Computed values

DD-r2SCANH+SOC run on indium gallium zinc oxide (space group #160), -1.5% uniaxial strain parallel to [1-100] finished: calculated band gap = 4.00 eV; vs experimental value: unstrained InGaZnO4 (R-3m): band gap = 3.5 eV (single crystal)
PBEsol run on NbCo4Ag (space group F-43m) finished: calculated band gap = 0.00 eV
mBEEF run on Rb2TiF4Cl2 (space group C2/m) finished: calculated band gap = 3.83 eV
PBEsol+DMFT run on V4C2AsSe (space group #187) finished: calculated band gap = 0.00 eV
SCAN+rVV10 run on Lu2C3N6 (space group #155) finished: calculated band gap = 3.98 eV
HSE06 run on NbIr (space group P21/m) finished: calculated band gap = 0.00 eV; vs experimental value: NbIr (phase not stated): band gap = 0 eV (a metal, no gap)
PBEsol run on BeSiAs2 (space group I-42d), on the lattice of BeSiP2 finished: calculated band gap = 0.53 eV
r2SCAN+rVV10 run on CrSbF6 (space group #148), shear strain of +4.5% between the [1-100] and [0001] directions finished: calculated band gap = 2.74 eV
r²SCAN run on SnPb2Se3 (space group #164) finished: calculated band gap = 0.27 eV; vs experimental value: SnPb2Se3 (alloy, Fm-3m): band gap = 0.1 eV (film, doped, 2 K, infrared Landau-level magneto-spectroscopy)
DSH run on LiTaN2 (space group #122) finished: calculated band gap = 3.51 eV
HSE12s run on La2HfZrGe2 (space group C2/m) finished: calculated band gap = 0.00 eV
r²SCAN run on ZrTiSi (space group I4/mmm), +2.4% biaxial strain in the (001) plane, other dimensions held finished: calculated band gap = 0.00 eV
HSE06 run on Ag2ZnGeS3Te (space group Cm) finished: calculated band gap = 1.09 eV
r²SCAN run on Zr2Nb2CoIrSi4 (space group #21) finished: calculated band gap = 0.00 eV
optB88-vdW run on MoVC (space group #122), at the lattice parameters of TiVC finished: calculated band gap = 0.00 eV; vs experimental value: unstrained MoVC (hexagonal): band gap = 0 eV (a metal, no gap)
HSE06 run on Y4Ir3Pd (space group #123) finished: calculated band gap = 0.00 eV
LDA run on Pd3AuSn2 (space group #164) finished: calculated band gap = 0.00 eV
HISS+SOC run on Cu3Au-type Pt3Cd finished: calculated band gap = 0.00 eV
PBEsol run on Zn2GeSiSbP3 (space group P1), on the lattice of Zn2SnSiSbP3 finished: calculated band gap = 0.58 eV
HSE06 run on ordered K0.5Rb0.5MgSb (space group #99) finished: calculated band gap = 1.75 eV
HSE06 run on β′-MgAg finished: calculated band gap = 0.00 eV; vs experimental value: band gap = 0 eV (metallic, no gap)
HSE06 run on Ca2AuN (space group R-3m) finished: calculated band gap = 1.36 eV
HISS run on KGeSb (space group #186) finished: calculated band gap = 1.04 eV
OFR2 run on GeTa3C3Sn (space group #38) finished: calculated band gap = 0.00 eV
HSE06 run on ordered Ba0.25Sr0.75ClI (space group #107), at the lattice parameters of BaSr3Cl4Br4 finished: calculated band gap = 3.56 eV
HISS run on Sn2Ge7Si3 (space group #156) finished: calculated band gap = 0.24 eV
HSE06 run on TaPt2Al (space group #123) finished: calculated band gap = 0.00 eV
vdW-DF3-opt1 run on Nb2MoPd (space group P4/mmm) finished: calculated band gap = 0.00 eV
LDA run on Ta2NbSi2C5 (space group P3m1) finished: calculated band gap = 0.00 eV
PBEsol run on ordered Zn0.25Mg0.75 (space group #187) finished: calculated band gap = 0.00 eV
r2SCAN+rVV10 run on Hf2TiC3 (space group #139) finished: calculated band gap = 0.00 eV
DD-PBE0 run on Cs2Hg3Zr2S8 (space group #2) finished: calculated band gap = 3.48 eV